First-principles data

At the PBEsol level, V3W2Mo3 (0 1 0) [Immm] (6.5 Å thick layer) shows a γ_surf of 3.3 J/m².
At the HSE06 level, Ru_Nb in monoclinic LaNbO4 (doped with 12.5% ruthenium) shows a calculated energy gap between occupied and unoccupied states of 2.091 eV, a total magnetic moment per cell of 1 Bohr magnetons and a maximum spin magnetic moment on a single atom of 0.554 Bohr magnetons.
According to EV93, RhCo (1 1 0) [I41/amd] (9.0 Å thick layer) has a net magnetic moment μ of 1.4 μB per atom.
At the r2SCAN level, CoPdP (1 0 0) [P4/nmm] (8.9 Å thick layer) shows an electron work function of 4.9 eV.
At the r2SCAN level, GdFeO3-type BiMnO3 (0 0 1) (10.8 Å thick layer) shows an EA of 4.4 eV.
At the HISS level, ScCrO3 (0 0 1) [Pnma] (10.0 Å thick layer) (remark: not the ground state; doubtful: it includes the strain energy of another functional's geometry) shows a γ_surf of 2.0 J/m².
At the HSE12s level, BaAgGa6 [P4/mmm] (remark: doubtful: the average over energy may be far from the value at the Fermi level itself, and can even change the other way) shows an average DOS within approximately ±0.4 eV of the Fermi level of 0.261 states/eV per atom.
At the LDA level, NaCuAgPS4 [I-4] shows an average volume per atom of 19 A^3/atom.
At the HSEsol level, CaAuBiSe3 (0 1 0) [P21/m] (6.0 Å thick layer) shows a calculated band gap of 2.5 eV.
According to r2SCAN, TlCu3Se2 (1 0 0) [C2/m] (13.8 Å thick layer) has an ionization potential (IP) of 4.0 eV.
At the HSE06 level, Cd3Zn2Te5 (0 1 0) [Cm] (8.9 Å thick layer) shows a calculated band gap of 2.3 eV. Measurements on Zn0.40Cd0.60Te (alloy, F-43m) find a band gap of 1.84 eV (film, 4.5 K, exciton photoluminescence plus binding energy).
According to vdW-DF-cx, neutral Ta_Hf (next to 4 C and 2 N) in Hf2Ta2C3N [Pmmm] (supercell of 32 atoms) has an average DOS within approximately ±0.4 eV of the Fermi level of 0.255 states/eV per atom.